Calculated properties

When ordered Ga0.25Al0.75As (Pmm2, no. 25) is calculated with WC, the average volume per atom is 23 A^3/atom.
When Hg3Se2Te (P3m1, no. 156) is calculated with r2SCAN-L, the average volume per atom is 32 A^3/atom.
We ran PET-MAD-S 1.6 (machine-learned potential) on Cd3Hg2S4Te (Imm2, no. 44) (pressure: 1 GPa) and found that its average volume per atom is 27 A^3/atom.
We ran r²SCAN on LiLaSe2 (P-3m1) and found that its average volume per atom is 27 A^3/atom.
When Hg2BeSSe2 (P3m1) is calculated with PBEsol, the average volume per atom is 23 A^3/atom.
When wurtzite CdSe (P63mc) (-1% biaxial strain in the (11-20) plane) is calculated with bond-order (force field), the average volume per atom is 27 A^3/atom. Experiment gives unstrained CdSe (P63mc) a volume of 28.05 Å³/atom (diffraction).
When YVIr2Al (I-4m2, no. 119) is calculated with AM05, the average volume per atom is 17 A^3/atom.
When RbAg2AuS2 (C2/m) (-1.6% biaxial strain in the (010) plane) is calculated with r2SCAN+rVV10, the average volume per atom is 26 A^3/atom.
We ran PET-MAD-S 1.6 (machine-learned potential) on In3B2NP4 (R3m) and found that its average volume per atom is 18 A^3/atom.
When Co3NiSi8 (Pm-3m, no. 221) is calculated with HISS, the average volume per atom is 12 A^3/atom.
We ran r²SCAN on RbNaLi2Te2 (P4mm, no. 99) and found that its average volume per atom is 30 A^3/atom.
We ran PBEsol on Sc4NbV3Si4 (I-42m, no. 121) and found that its average volume per atom is 17 A^3/atom.
We ran r²SCAN on AgCd2GaTe4 (I-42m, no. 121) (+0.5% equibiaxial strain in (001)) and found that its average volume per atom is 33 A^3/atom.
We ran GFN1-xTB (tight binding) on In5P3As2 (R3m) and found that its average volume per atom is 27 A^3/atom.
When Cd6Te5Se (Cm, no. 8) (+1.5% equibiaxial strain in (010)) is calculated with r²SCAN, the average volume per atom is 35 A^3/atom.
When Mg2CdZnTe4 (P-4m2, no. 115) (+3% equibiaxial strain in (110)) is calculated with PBEsol, the average volume per atom is 33 A^3/atom.
We ran MACE-MPA-0 (machine-learned potential) on ZnSiN2 (P3m1) (-0.75% uniaxial strain along [11-20]) and found that its average volume per atom is 11 A^3/atom.
We ran MACE-MPA-0 (machine-learned potential) on Al2B2P3As (P3m1, no. 156) and found that its average volume per atom is 16 A^3/atom.
We ran r²SCAN on TaCu2Al (P4mm, no. 99) and found that its average volume per atom is 14 A^3/atom.
We ran HSE06 on HfNi6Ga (P4/mmm, no. 123) and found that its average volume per atom is 12 A^3/atom.
When Ca3AlN3 (P4/mmm) (+1% uniaxial strain along [001]) is calculated with PET-OMAD-S (machine-learned potential), the average volume per atom is 16 A^3/atom.
When BaPtSi3 (I4mm, no. 107) is calculated with HSE06, the average volume per atom is 19 A^3/atom.
When InAl5AsSb5 (P3m1) (-1.5% biaxial strain in the (11-20) plane) is calculated with HSE06, the average volume per atom is 29 A^3/atom.
When ZrGeO4 (I41/amd, no. 141) (-1% equibiaxial strain in (001)) is calculated with PBEsol, the average volume per atom is 12 A^3/atom. As measured, unstrained ZrGeO4 (I41/a) has a volume of 10.41 Å³/atom (diffraction).